First-principles data

| crystal | space group | functional | mean atomic volume [A^3/atom] | experiment |
|---|---|---|---|---|
| trigonal Pt2Al3 | #164 | LAK | 16.2 | - |
| cubic CaTiO3 | #221 | MACE-MPA-0 (a learned potential that was trained on PBE), at its own relaxed structure and not DFT's | 11.8 | CaTiO3 (Pnma): volume = 11.18 Å³/atom (diffraction) |
| L12 ZrRh3 | Pm-3m | HSE06 | 14.9 | volume = 14.68 Å³/atom (diffraction) |
| CsSc(SeO3)2 | Pnma | SCAN | 17.2 | volume = 17.12 Å³/atom (298 K, diffraction) |